First-principles data

At the r2SCAN level, Hf2Mo2C3 in C2/m shows a net spin moment of 0.00 μ_B/atom. At the r2SCAN+rVV10 level, BiGe2Te4 in #12 (face: (1 0 0)) shows a Wulff-averaged surface energy of 0.30 J m-2, a percentage area of the main crystallographic form in the equilibrium habit of 28 %, a flatness of the equilibrium crystal shape of 1.263, an elongation of the Wulff shape of 1.11, a Wulff crystal sphericity of 0.92 and a formation energy ΔE_f for a 5 nm crystallite of 0.033 eV atom⁻¹. At the r2SCAN level, Na2SnSe3 in #14 shows a formation energy of -0.93 eV atom⁻¹. According to r2SCAN, TaNb4W4 in #139 has a compression modulus of 235 GPa. According to HSE06, Ca3PdV12O32 in #2 has a computed energy gap of 2.15 eV. Experimentally, YVO3 (orthorhombic perovskite, G-type spin and C-type orbital order, Pnma) has a band gap of 1.5 eV (single crystal, 10 K, reflectivity with Kramers-Kronig analysis). At the r2SCAN+DMFT on the frontier bands at 600 K, paramagnetic level, YVO3 in Pnma (bands: r2scan, kelvin: 600) shows a computed electronic gap of the paramagnetic phase from dynamical mean-field theory applied to the frontier bands of 1.7 eV and a screened local moment along a single axis in paramagnetic frontier-band DMFT of 2 μ_B. At the r2SCANh level, Mg16In8AsP7N32 in Cm shows a net spin moment of 0.00 μ_B/atom. According to r2SCAN, Hf2PtCu in #11 has a net spin moment of 0.00 μ_B/atom. According to HSE06, SrLa3MgAlO8 in #38 has a V/N of 13.1 Å^3/atom. According to r2SCAN, ScIn2 in Cmmm has a V/N of 22.6 Å^3/atom. According to r2SCAN+U, SrFe2O(PO4)2 in #62 has a formation energy of -2.47 eV atom⁻¹. At the r2SCAN+U level, orthorhombic perovskite dysprosium cobaltite (121) (on: anion) shows a H adsorption energy at an anion site of -2.10 eV. According to r2SCAN, the (100) surface of SnGe2Si in I-42d has a VBM depth below vacuum of 5.02 eV. According to r2SCAN, Th2Cu2Sn in #65 has a compression modulus of 88 GPa. At the r2SCAN level, pseudowollastonite-type strontium germanate shows a formation energy of -2.52 eV atom⁻¹. According to r2SCAN, Ti2ReB2 in #127 has a net spin moment of 0.00 μ_B/atom. According to r2SCAN+D4, 1T-zirconium disulfide has a V/N of 23.2 Å^3/atom. At the HSE06 level, Ag7Zn(P2O7)4 in #5 (remark: the magnetic order is undecided) shows a net spin moment of 0.02 μ_B/atom. At the r2SCAN level, Y2Ti3O9 in Pmc21 shows a net spin moment of 0.00 μ_B/atom. Experimentally, Mg2GeO4 (Fd-3m) has a density of 4.389 g/cm³ (spinel, single crystal, 298 K). According to r2SCAN+U+rVV10, Mg2GeO4 in Fd-3m has a mass density of 4.41 g/cm^3. At the r2SCAN level, Ga15Mo8BO48 (100) in #42 shows a surface formation energy of 1.17 J m-2. At the r2SCAN level, the (110) surface of Rb2HgSiSe4 in I-42m shows a VBM depth below vacuum of 3.42 eV. According to r2SCAN, the (031) surface of Ti3IrN in Imma has an electron work function of 4.14 eV. According to PBEsol, Nb4AlC3 MAX phase has a Wulff-averaged surface energy of 2.481 J m-2, a percentage area of the main crystallographic form in the equilibrium habit of 41 %, a flatness of the equilibrium crystal shape of 1, an elongation of the Wulff shape of 1.09, a Wulff crystal sphericity of 0.93 and a formation energy ΔE_f for a 5 nm crystallite of -0.383 eV atom⁻¹.